Computed values

[DFT (PBEsol)] iron disulfide, slab model of the (001) surface, about 8 Å thick: E_vac − E_VBM = 4.9 eV
[DFT (PBEsol)] hexagonal KSrCO₃F (112̄0) surface (#187), 5.2 Å film: E_vac − E_VBM = 5.3 eV
[hybrid DFT (HSE06)] marcasite-type osmium diphosphide (010) surface (#58), 11.8 Å film: E_vac − E_VBM = 5.9 eV
[DFT (PBEsol)] rhombohedral InAlCTe (112̄0) surface (#160), 7.7 Å film: E_vac − E_VBM = 4.9 eV
[DFT (PBEsol)] fluorite-type strontium chloride (110) surface (#225), 12.2 Å film: E_vac − E_VBM = 6.1 eV
[DFT (PBEsol)] alpha-Sn (Fd-3m), (001) surface, 6.5 Å film, hydrogen-capped: E_vac − E_VBM = 5.0 eV
[LAK] tetragonal NaZnP (100) surface (#129), 12.0 Å film: E_vac − E_VBM = 4.0 eV
[DFT (PBEsol)] gallium nitride, slab model of the (101̄0) surface, about 14 Å thick: E_vac − E_VBM = 5.8 eV
[vdW-DF-cx] MoSeTe (P-3m1), sheet, 1 layer (remark: doubtful): E_vac − E_VBM = 5.6 eV
[DFT-LDA] rutile germanium dioxide (110) surface (#136), 9.5 Å film: E_vac − E_VBM = 8.0 eV
[r²SCAN+D3(BJ)-ATM] monoclinic ScIn₂Cu₃O₆ (010) surface (#12), 14.8 Å film: E_vac − E_VBM = 4.3 eV
[DFT (PBE)] wurtzite CdTe (P63mc), (11-20) surface, 9.3 Å film: E_vac − E_VBM = 5.4 eV [lab value: CdTe (F-43m): ionisation energy = 5.78 eV]
[DFT (PBE)] rhombohedral K₂ClBr (112̄0) surface (#166), 4.4 Å film: E_vac − E_VBM = 5.8 eV
[DFT (PBEsol)] Hg2STe (R3m), (11-20) surface, 6.6 Å film: E_vac − E_VBM = 5.2 eV
[SCAN] MgGeO2 (Pnma), (001) surface, 10.1 Å film: E_vac − E_VBM = 5.6 eV
[SCAN] trigonal magnesium germanium nitride (112̄0) surface (#156), 9.6 Å film: E_vac − E_VBM = 5.0 eV
[DFT (PBE)] indium nitride (101̄0) surface, 15.5 Å film: E_vac − E_VBM = 5.1 eV
[hybrid DFT (HSE06)] WAsBr, P_As in a sheet, under +2% of biaxial strain in its plane, 1 in 12 (remark: doubtful): E_vac − E_VBM = 6.2 eV
[DFT (PBE)] germanium nitride, slab model of the (0001) surface, about 8 Å thick, with As for the outermost N: E_vac − E_VBM = 5.5 eV
[PBE0@PBE] LiNbO3-type lithium tantalate (112̄0) surface, 5.1 Å film: E_vac − E_VBM = 7.9 eV
[revPBE+D3(BJ)] zinc telluride, slab model of the (110) surface, about 9 Å thick, with Se for the outermost Te: E_vac − E_VBM = 5.4 eV
[SCAN] monoclinic dicopper tin trisulfide (010) surface, 17.1 Å film: E_vac − E_VBM = 5.1 eV [lab value: Cu2SnS3 (Cc): ionisation energy = 5.18 eV (powder, photoemission yield spectroscopy)]
[DFT (PBEsol)] trigonal ScGaN₂ (112̄0) surface (#156), 5.0 Å film: E_vac − E_VBM = 4.5 eV
[HSE06@PBE] trigonal SnGe₂SeTe₂ (112̄0) surface (#156), 6.3 Å film: E_vac − E_VBM = 4.7 eV